Simulation summary

BaPb3Se4 (space group P4/mmm)
functional: PBEsol
atomic volume: 30.2 Å^3/atom

EuNiSi2 (space group Cmcm)
functional: PBEsol
remark: not the ground state
atomic volume: 16.6 Å^3/atom

Ca3Ag2Al7 (space group R-3m)
functional: PET-OMAD-S (machine-learned potential)
atomic volume: 19.8 Å^3/atom
measured: volume = 20.31 Å³/atom (diffraction)

Ca2Pd2Ga (space group C2/c)
functional: PET-MAD-S 1.6 (machine-learned potential)
atomic volume: 21.4 Å^3/atom

Sb2S3 (diantimony trisulfide) (space group P-1)
functional: PET-OMat-S+D3(BJ) (machine-learned potential)
remark: doubtful: it relaxed to a cell whose proportions differ from the given one's by over 8%
atomic volume: 25.8 Å^3/atom
measured: Sb2S3 (Pnma): volume = 24.33 Å³/atom (225 K, diffraction)

BaLaMg5Si3 (space group Imm2)
functional: r²SCAN
atomic volume: 24.0 Å^3/atom

ordered Zn0.375Cd0.125Hg0.5Te (space group Cm)
functional: Stillinger-Weber (force field)
atomic volume: 31.6 Å^3/atom

MnPdP (space group P4/nmm)
functional: PET-OMat-S (machine-learned potential)
atomic volume: 13.2 Å^3/atom

GeGa2Te4 (space group I-4)
functional: HSE06
atomic volume: 34.1 Å^3/atom

Ba2Pd2LiAgZn2 (space group Pm)
functional: HSE06
atomic volume: 25.3 Å^3/atom

TaV4Mo5 (space group P4/mmm)
functional: PET-MAD-S 1.6 (machine-learned potential)
atomic volume: 15.0 Å^3/atom

CuInSnTe3Se (space group P1)
functional: r²SCAN
atomic volume: 31.7 Å^3/atom

Cu2SnTe3 (space group Cc)
functional: SevenNet-0 (machine-learned potential)
atomic volume: 29.5 Å^3/atom

ScPoBr (space group Pmmn)
functional: HSE06+D3
atomic volume: 31.7 Å^3/atom

Ag3AsS4 (space group I-42m)
functional: PBEsol
atomic volume: 21.9 Å^3/atom
measured: Ag3AsS4 (Pmn21): volume = 22.33 Å³/atom (diffraction)

Cs2Li2TiSe4 (space group C222)
functional: HSE06
atomic volume: 31.0 Å^3/atom